Simulation summary

Crystal & Symmetry & System & observed & Theory & Remark & V/N [Å³ per atom] \\
\hline
tetragonal ZnV$_{2}$O$_{4}$ & - & biaxial ε$_{∥}$ = +3%, (100) plane & unstrained ZnV2O4 (Fd-3m): volume = 10.62 Å³/atom (diffraction) & GGA-PBEsol & - & 10.6 \\
Ta7Ag6 & R-3m & - & - & r²SCAN & - & 17.6 \\
AuAlTi$_{2}$O$_{6}$ & P4/mmm, #123 & - & - & GGA-PBEsol & - & 10.9 \\
CaSc2O4 & Fd-3m & - & CaSc2O4 (Pnma): volume = 12.20 Å³/atom (diffraction) & HSE & - & 13.3 \\
Hf$_{3}$Si$_{4}$C$_{7}$ & R3m, #160 & - & - & SevenNet-0 (machine-learned potential) & - & 12.6 \\
CoNi6AgAl8 & Cmmm & - & - & GGA-PBEsol & - & 12.2 \\
ordered In$_{0.125}$Ga$_{0.875}$Se$_{0.625}$S$_{0.375}$ & P3m1, #156 & P = 3 GPa & - & HSE06+D3 & - & 22.3 \\
C14H14NiO16 & P-1 & - & volume = 9.54 Å³/atom (150 K, diffraction) & r2SCAN+rVV10 & - & 9.0 \\
Ti2Mo2Ru & I4/mmm & -1.2% uniaxial strain along [100] & - & MACE-MPA-0 (machine-learned potential) & - & 15.4 \\
VPt2Al4 & R-3m & +2% uniaxial strain along [1-100] & - & GGA-PBEsol & not the ground state & 15.4 \\
YCuO3 & R-3c & +0.8% biaxial strain in the (0001) plane & - & GGA-PBEsol & - & 10.6 \\
Pb$_{2}$Y$_{2}$ZnW$_{2}$O$_{12}$ & R-3, #148 & - & - & GGA-PBEsol & - & 12.5 \\
ordered MoS$_{0.5}$Se$_{1.5}$ & Pm, #6 & - & - & rev-vdW-DF2 & - & 20.4 \\
Sr$_{2}$TiSnO$_{6}$ & Fm-3m, #225 & - & - & SevenNet-0 (machine-learned potential) & - & 13.1 \\
stannite-type Cu$_{2}$ZnSiTe$_{4}$ & - & biaxial ε$_{∥}$ = -3%, (110) plane & - & HSE & - & 25.9 \\
Pt$_{4}$AuNi$_{5}$ & P4/mmm, #123 & - & - & DFT-LDA & doubtful & 12.6 \\
B$_{2}$AsSb & R3m, #160 & - & - & BEEF-vdW & - & 16.3 \\
VIr5 & Cmmm & - & - & r²SCAN & - & 14.0 \\
LuOF & R-3m, #166 & - & - & PET-OMat-S (machine-learned potential) & - & 12.4 \\
CuZn$_{2}$P$_{2}$O$_{8}$ & P-1, #2 & biaxial ε$_{∥}$ = -2.4%, (100) plane & - & GGA-PBEsol & - & 10.8 \\
NbS$_{2}$ & P-6m2, #187 & P = 3 GPa & - & GFN1-xTB (tight binding) & doubtful: it relaxed to a cell whose proportions differ from the given one's by over 8% & 16.5 \\
C2H6Cl5TaTe & Cmc21 & at 3 GPa & C2H6Cl5TaTe (Cmc21) at ambient pressure: volume = 17.25 Å³/atom (100 K, diffraction) & r2SCAN+rVV10 & - & 15.0 \\
CaSn$_{2}$Te$_{3}$ & P-3m1, #164 & biaxial ε$_{∥}$ = +1%, (0001) plane & - & BEEF-vdW & - & 34.7 \\
In$_{5}$GaP$_{4}$Sb$_{2}$ & Cm, #8 & biaxial ε$_{∥}$ = -1.6%, (001) plane & - & GGA-PBEsol & - & 26.7 \\